[PBEsol+D3] fluorite CdF2 (Fm-3m) (remark: without LO-TO splitting): highest Γ-point phonon frequency = 306 cm-1; vs experimental value: highest zone-centre phonon = 315 cm⁻¹ (300 K, Raman scattering)
[CHGNet 0.3.0 (machine-learned potential)] K2NaRhF6 (Fm-3m): longitudinal wave speed cL in a polycrystal = 4.225 km/s, S-wave velocity of the polycrystalline material = 2.060 km/s, θD from the mean sound velocity = 277.0 K
[DFT (PBEsol)] α-quartz SiO2, +0.5% (0001) biaxial strain: unit-cell parameter a = 4.983 Å, cell parameter along the c axis = 5.448 Å, crystal density = 2.555 g/cm3, nearest-neighbor distance averaged over all atoms = 1.621 Å, minimum first-shell distance around O = 1.621 Å, first-shell O bond distance (max.) = 1.624 Å; vs experimental value: unstrained SiO2 (quartz, P3121): a = 4.913, c = 5.405 Å (298 K); unstrained SiO2 (β-quartz (low-temperature form, trigonal), P3121): density = 2.65 g/cm³ (293 K)
[DFT (PBEsol)] Nb2InC MAX phase: V/N = 15 Å³ per atom
[RPBE] AlB2-type MgB2, uniaxially strained by -1% along [11-20]: density of electronic states g(E) within roughly 0.2 eV on either side of the Fermi level = 0.236 states/eV per atom, average electron speed at the Fermi level = 8.281 10⁵ m/s, ΔE vs. the undeformed cell = 1.203 meV/atom, σ_uniaxial (tensile > 0) = -4.106 GPa
[DFT (r2SCAN)] MgCd2Te3 (P3m1): reciprocal of the direction-averaged inverse hole effective mass = 0.280 m_0
[PET-OMAD-S (machine-learned potential)] AlB2-type LuB2: G_VRH = 135.2 GPa, E_VRH = 323.6 GPa, elastic stiffness coefficient c11 = 406.8 GPa, elastic stiffness coefficient c12 = 51.58 GPa, elastic stiffness coefficient c13 = 122.9 GPa, elastic stiffness coefficient c33 = 224.4 GPa
[DFT (r2SCAN)] ordered Sn0.5Si0.5O2 (I-4), in the GeSiO4 lattice: conduction-band effective mass = 0.53 m_0
[HSE06@PBE] rocksalt NaCl (Fm-3m), uniaxially strained by -1.6% along [110]: calculated lowest direct bandgap = 6.473 eV; vs experimental value: unstrained NaCl (NaCl structure, Fm-3m): band gap = 8.5 eV (approximate value)
[DFT (PBEsol)] BaMg2As2 (C2/m): calculated E_gap = 1.0 eV
[DFT (PBE)] MoCu (P4/mmm), in the AuCu lattice: density of electronic states g(E) within roughly 0.2 eV on either side of the Fermi level = 0.699 states/eV per atom, average electron speed at the Fermi level = 5.171 10⁵ m/s
[DFT (PBEsol)] GaAlN2 (R-3m): crystal density = 5.849 g/cm3, nearest-neighbor distance averaged over all atoms = 2.055 Å, unit-cell parameter a = 2.925 Å, cell parameter along the c axis = 14.33 Å, average nearest-neighbor distance at the 6-coordinate Ga site = 2.098 Å
[PET-OMAD-S (machine-learned potential)] TiTaGe2 (R-3m): minimum optical phonon frequency ω_min at the Γ point (imaginary modes negative) = 137.8 cm-1
[DFT (PBEsol)] marshite (CuI): K0 = 49 GPa; vs experimental value: bulk modulus = 35.5 GPa
[DFT-LDA] TiSiC2 (P-4m2), -0.8% (110) biaxial strain: ΔE vs. the undeformed cell = 0.896 meV/atom, mean in-plane stress σ∥ (positive = tensile) = -1.598 GPa
[DFT (PBEsol)] zinc-blende InAs (F-43m), at 1.5 GPa: K0 = 63 GPa; vs experimental value: InAs (F-43m) at ambient pressure: bulk modulus = 61 GPa
[DFT (PBEsol)] Nb2W2CN (P4mm): bulk resistivity at room temperature = 22 uOhm cm
[DFT (PBEsol)] Fe2ZrSi2 (I4/mmm): elastic stiffness coefficient c33 = 292.3 GPa, elastic stiffness coefficient c44 = 107.2 GPa, Poisson's ratio νH in the Hill approximation = 0.295, longitudinal wave speed cL in a polycrystal = 7.108 km/s, S-wave velocity of the polycrystalline material = 3.832 km/s, θD from the mean sound velocity = 535.9 K
[PBEsol on HSE06 bands + spin-orbit coupling] antifluorite Rb2S (Fm-3m), P = 8 GPa: isotropically averaged electron mobility μe at 300 K = 109.7 cm²/Vs
[AM05] fluorite-type PtAl2 (Fm-3m), at 3 GPa: V/N = 17 Å³ per atom; vs experimental value: PtAl2 (Fm-3m) at ambient pressure: volume = 17.20 Å³/atom (diffraction)
[PET-OMAD-S (machine-learned potential)] Mg5Al3 (Amm2): θD from the mean sound velocity = 247.2 K
[DFT (PBEsol)] BeZnSeTe (R3m), uniaxially strained by +2% along [0001]: S-wave velocity of the polycrystalline material = 2.566 km/s, θD from the mean sound velocity = 301.4 K
[DFT (PBEsol)] half-Heusler LiZnAs (F-43m): Poisson's ratio νH in the Hill approximation = 0.207, longitudinal wave speed cL in a polycrystal = 4.980 km/s, S-wave velocity of the polycrystalline material = 3.026 km/s, θD from the mean sound velocity = 387.4 K
[PET-OMAD-S (machine-learned potential)] L12 Pt3Sn (Pm-3m), P = 2 GPa: V/N = 16 Å³ per atom; vs experimental value: Pt3Sn (Pm-3m) at ambient pressure: volume = 16.00 Å³/atom (diffraction)
[revPBE] hcp Ag (P6_3/mmc), uniaxially strained by +2% along [1-100] (remark: doubtful): ΔE vs. the undeformed cell = 2.213 meV/atom
[DFT-LDA] ScMgGe (P6_3/mmc): density of electronic states g(E) within roughly 0.2 eV on either side of the Fermi level = 0.480 states/eV per atom
[MACE-MPA-0 (machine-learned potential)] GaBAsSb (R3m), +2.4% (0001) biaxial strain: ΔE vs. the undeformed cell = 10.67 meV/atom, mean in-plane stress σ∥ (positive = tensile) = 3.259 GPa
[PW91] C54-TiSi2, +2% (001) biaxial strain, out-of-plane dimension fixed: calculated E_gap = 0.0 eV; vs experimental value: unstrained TiSi2 (Fddd): band gap = 0 eV (a metal, no gap)
[DFT (r2SCAN)] Zn2SeS (P-4m2): calculated E_gap = 2.2 eV
[MACE-MPA-0 (machine-learned potential)] Ni3CuIn2 (P-6m2): K0 = 95 GPa
[GW (G0W0@PBEsol)] cubic K3Sb (Fm-3m): calculated lowest direct bandgap = 1.502 eV; vs experimental value: band gap = 1.4 eV (cubic, p-type photocathode)
[DFT (PBEsol)] 3C-SiC, uniaxially strained by -1.2% along [110]: minimum optical phonon frequency ω_min at the Γ point (imaginary modes negative) = 788.4 cm-1